Simulation summary

Crystal	Space group	System	Functional	Volume [Å³/atom]	measured
Ti2SeS	P-6m2	1 + 1 superlattice	DFT-PBEsol	15.3	-
beta-Cr2N	P-31m	-	PET-OMat-S (machine-learned potential)	9.6	volume 9.97 Å³/atom (diffraction)
Cu2MoTaTi2	P4mm	1/1 superlattice	DFT-PBEsol	14.6	-
AgInSSe	P3m1	3/3 superlattice	DFT-HSE06	21.4	-
Nb2Se3	P21/m	-	DFT-r2SCAN	20.6	volume 20.02 Å³/atom (diffraction)
Nb5Ta2V5	P2/m	1/1 superlattice	PET-OMat-S (machine-learned potential)	16.5	-
NbRu2Zn	P4/mmm	-	DFT-PBEsol	14.3	-
CdPbRb4SnZn	Cm	-	PET-MAD-S 1.6 (machine-learned potential)	41.6	-
Ga2K2O2STe	Pmm2	1/1 superlattice	PBEsol+D3(BJ)	22.2	-
ZrScCu2Si2	Pmn21	2 + 2 superlattice	PET-OMat-S (machine-learned potential)	15.6	-
FeGe2La2Ru	P-4m2	1/1 superlattice	DFT-PBEsol	20.6	-
Zr2Co	I4/mmm	-	MACE-MPA-0 (machine-learned potential)	18.6	Zr2Co (I4/mcm): volume 18.62 Å³/atom (diffraction)